Compound  Symmetry  System  Theory  Calculated direct band gap [eV]  experimental value
rutile GeO2  No. 136  +1% biaxial (001) strain at constant perpendicular cell length  HSE06@PBE  3.200  unstrained GeO2 (rutile, P42/mnm): band gap = 4.68 eV
rhombohedral Mg3ZnO4  No. 166  -2.25% biaxial (10-10) strain at constant perpendicular cell length  PBE+rVV10L  3.608  -
cubic SrHfO3  No. 221  -  PBE0@PBE  6.566  SrHfO3 (Pnma): band gap = 6.1 eV (film, spectroscopic ellipsometry)
alpha-quartz SiO2  P3221  -  PBE0  8.751  SiO2 (P42/mnm): optical gap = 8.75 eV (single crystal, 290 K, optical absorption threshold)
BaSrTiPbO6  F-43m  -  HSE06  3.269  -
hexagonal WS2  No. 194  +2.4% biaxial (0001) strain at constant perpendicular cell length  r²SCAN+D3(BJ)-ATM  1.596  WS2 (P63/mmc): smallest direct gap = 1.97 eV (roughly, as the A exciton's energy, at an unstated temperature, by spectroscopic ellipsometry, on exfoliated multilayer flakes)
orthorhombic Pb2ZnF6  No. 71  -  HSE06@PBE  5.469  -
rhombohedral PbSnPAs  No. 160  -  PBE+D3(BJ)  0.653  -
trigonal Cu2GaAlO4  No. 164  -  PBE  1.936  -
1T-SnSe2  No. 164  (0001)-plane biaxial strain: +1%  HSE06@PBE  1.214  unstrained SnSe2 (CdI2 type, P-3m1): smallest direct gap = 1.62 eV (single crystal, 300 K, forbidden direct transitions, optical absorption edge)
rutile TiO2  P42/mnm  +0.75% biaxial strain in the (001) plane  GFN1-xTB (tight binding)  1.511  unstrained TiO2 (rutile, P42/mnm): smallest direct gap = 3.2 eV
orthorhombic AgBiI4  No. 74  +4.5% shear deformation between [100] and [001]  r2SCAN  1.534  AgBiI4 (alloy, Fd-3m): smallest direct gap = 1.8 eV (film, UV-vis absorption)